First-principles data

- CuHg$_2$AlTe$_4$ [#121], temperature: 600, bands: hse06, carriers: holes, doping: 19: AMSET without the carriers' screening of phonons (r²SCAN's bands fitted to HSE06's, with spin-orbit coupling) Seebeck coefficient calculated with AMSET at 600 K and a hole concentration of 10¹⁹ cm⁻³ 342 uV/K, (S²σ)_max for hole doping (AMSET, T = 600 K) 13.2 μW/(cm K²), (S²σ)_max for hole doping along the highest-PF axis (AMSET, T = 600 K) 13.2 μW/(cm K²), thermoelectric power factor (PF) anisotropy ratio, best/worst axis, with hole doping optimized for the best axis (AMSET, T = 600 K) 1.0, ZT_max (p-type, T = 600 K, κ$_{ph}$ assumed) 0.47
- GeP [Pnnm], temperature: 300: Boltzmann equation in PET-MAD, on a structure that the potential relaxed and DFT didn't coherence fraction κ$_C$/κ$_L$ at 300 K (MLIP, BTE) 1.19 %, proportion of heat-carrying phonon scattering due to 4-phonon interactions at 300 K (Peierls-Boltzmann equation, machine-learning force field) 7.6 %, κ-weighted median phonon MFP (MLIP, BTE, 300 K) 40.0 nm, lattice contribution to the a-axis thermal conductivity at 300 K (MLFF + BTE) 6.61 W/mK, MLIP-BTE κ$_l$ ∥ b at 300 K 8.18 W/mK, lattice thermal conductivity along the c axis at 300 K (BTE, MLIP) 18.17 W/mK
- Mg2FeNb2O8 [C2/c]: r²SCAN+U bulk modulus K 143 GPa
- Cs$_2$SnTe$_4$ [#62]: r²SCAN+rVV10 bulk modulus K 16 GPa
- Cu$_2$Ta$_4$O$_{11}$ [#14]: r²SCAN+U formation energy per atom -2.71 eV per atom
- Rb$_2$ZnAlAs$_2$I [#119]: r²SCANh computed minimum vertical gap between the valence and conduction bands 1.36 eV, mass density 4.38 g/cm³, decomposition energy (negative if stable) 1 meV atom⁻¹
- CoCuSi$_4$ [#166], spin-orbit: if heavy: r2SCAN meta-GGA Allen-Dynes logarithmic average frequency ω$_{ln}$ (r2SCAN, any SOC correction included) 14.8 meV, intrinsic London penetration depth from r²SCAN, with any correction for spin-orbit coupling 41 nm, r2SCAN superconducting coherence length in the clean limit, including any spin-orbit correction 1477 nm, λ⟨ω²⟩ (r2SCAN, with any SOC correction) 248 meV²
- AgCdInS$_3$ [#8]: r²SCAN+rVV10 formation energy per atom -0.61 eV per atom
- In8AsP7 [F-43m]: r²SCAN+rVV10 volume 25.8 Å^3/atom
- Ir$_3$Ga$_4$Al [#118]: r2SCAN meta-GGA mass density 12.21 g/cm³, decomposition energy (negative if stable) 42 meV atom⁻¹, cohesive energy 5.13 eV per atom, DOS(E$_F$) 0.07 per eV per atom
- Li$_2$PtO$_3$ [#12], temperature: 300: Boltzmann equation in PET-MAD, on a structure that the potential relaxed and DFT didn't mean phonon thermal conductivity κ$_{ph}$ at 300 K from the Peierls-Boltzmann equation with a learned interatomic potential 3.56 W/mK, phonon thermal conductivity in the direction of highest conductivity at 300 K from Boltzmann transport calculations with an ML potential 4.41 W/mK, lowest directional lattice thermal conductivity at 300 K from the Boltzmann transport equation with a machine-learning interatomic potential 2.33 W/mK, lattice thermal conductivity anisotropy ratio κ$_{max}$/κ$_{min}$ at 300 K (BTE, machine-learned potential) 1.89, mean phonon thermal conductivity κ$_{ph}$ at 300 K for isotopically pure material (Boltzmann transport, machine-learned force field) 3.57 W/mK, mean relative phonon linewidth at 300 K (BTE, machine-learning potential) 6.69 %
- MgScGaTiO$_6$ [#146]: r2SCAN meta-GGA G 90 GPa, Young's modulus 235 GPa
- Cr$_3$Re$_2$C$_4$ [#160], (10$\bar{1}$1) facet, spin polarisation off: r2SCAN meta-GGA surface energy 3.14 J/m²
- Zn$_3$BeS$_4$ [#215], temperature: 300, mass of: Be, mass: 65.4: Boltzmann equation in r²SCAN, with Be's mass set to 65.4 average lattice thermal conductivity at 300 K (BTE, r2SCAN) with the atomic mass of one element changed 25.09 W/mK, maximum directional κ$_L$ at 300 K from the r2SCAN phonon Boltzmann transport equation with one element's mass modified 25.09 W/mK, minimum over directions of the lattice thermal conductivity κ$_l$ at 300 K from r2SCAN Boltzmann transport with mass substitution on one element 25.09 W/mK, lattice thermal conductivity anisotropy κ$_{max}$/κ$_{min}$ at 300 K with one element's mass changed (BTE, r2SCAN) 1.00, orientationally averaged lattice thermal conductivity κ$_l$ at 300 K with monoisotopic elements and mass substitution on one species (Peierls–Boltzmann equation, r2SCAN) 26.28 W/mK, mean fractional linewidth ⟨Γ/ω⟩ at T = 300 K from the phonon BTE (r2SCAN, one element assigned a different mass) 1.48 %
- MgVS$_2$ [#166]: HSE06 hybrid DFT computed VBM–CBM gap 2.91 eV
- KNi$_2$In$_9$ [#191]: r2SCAN meta-GGA bulk modulus K 51 GPa
- Hf$_2$ZrCoNi$_2$InBi$_2$ [#8], temperature: 300: Boltzmann equation in PET-MAD, on a structure that the potential relaxed and DFT didn't coherence fraction κ$_C$/κ$_L$ at 300 K (MLIP, BTE) 1.43 %, proportion of heat-carrying phonon scattering due to 4-phonon interactions at 300 K (Peierls-Boltzmann equation, machine-learning force field) 3.8 %, κ-weighted median phonon MFP (MLIP, BTE, 300 K) 45.6 nm, lattice contribution to the a-axis thermal conductivity at 300 K (MLFF + BTE) 8.18 W/mK, MLIP-BTE κ$_l$ ∥ b at 300 K 8.46 W/mK, lattice thermal conductivity along the c axis at 300 K (BTE, MLIP) 9.77 W/mK
- Mg$_7$Ti$_9$N$_{16}$ [#10]: r2SCAN meta-GGA G 181 GPa, Young's modulus 430 GPa
- YRhB2O6 [C2/c]: r²SCAN, at 300 K with vibrations V(300 K) from r2SCAN with phonon contributions 9.30 Å^3/atom
- MgHf$_3$B$_8$ [#191], spin-orbit: if heavy: the Boltzmann equation for a metal (r²SCAN, scaled by Ziman's formula, with PBEsol's spin-orbit correction) electrical resistivity due to phonon scattering at 77 K in the Ziman approximation, using r2SCAN with any correction for spin-orbit interaction 1.55 μΩ cm
- Rb$_2$PtF$_6$ [#164], (01$\bar{1}$1) facet: r2SCAN meta-GGA surface energy 0.21 J/m²
- SmScO$_3$ [#62]: HSE06 hybrid DFT (remark: 4f levels left out) computed minimum vertical gap between the valence and conduction bands 6.23 eV [experiment: SmScO3 (Pnma): optical gap = 5.55 eV (from extrapolating the direct absorption edge, at an unstated temperature, by spectroscopic ellipsometry, on a film)]
- Pd$_2$Ga$_2$O$_7$ [#12], (20$\bar{1}$) facet: r2SCAN meta-GGA valence band maximum below the vacuum level 6.16 eV
- Cd2ZnTe3 [P42/mmc], (212) surface: r²SCAN+rVV10 surface energy 0.21 J/m²
- ZrSn$_2$O$_6$ [#136], temperature: 300: r2SCAN meta-GGA lattice thermal conductivity along the c axis at 300 K (BTE, r2SCAN) 29.58 W/mK
- Rb$_2$MgCl$_4$ [#62]: DD-r²SCANH with spin-orbit coupling DD-r2SCANH minimum direct gap minus fundamental gap 0.03 eV
- CoNiPt [#40]: r2SCAN meta-GGA volume 12.4 Å^3/atom
- CuMg4O5 [I4/m]: r²SCAN+U+rVV10 formation energy per atom -2.56 eV per atom
- LiNi2H4 [Cmcm]: r2SCAN meta-GGA decomposition energy (negative if stable) 25 meV atom⁻¹, DOS(E$_F$) 0.15 per eV per atom
- TiBeB [P63/mmc]: r2SCAN meta-GGA electrical resistivity at 300 K 14.0 μΩ cm
- SiB$_8$O$_8$F$_{12}$ [#1]: r2SCAN meta-GGA volume 13.2 Å^3/atom
- LaGaAs$_2$ [#36]: r²SCAN, for one domain at 0 K magnitude of the longitudinal piezoelectric coefficient d$_{33}$ along c 0.5 pC/N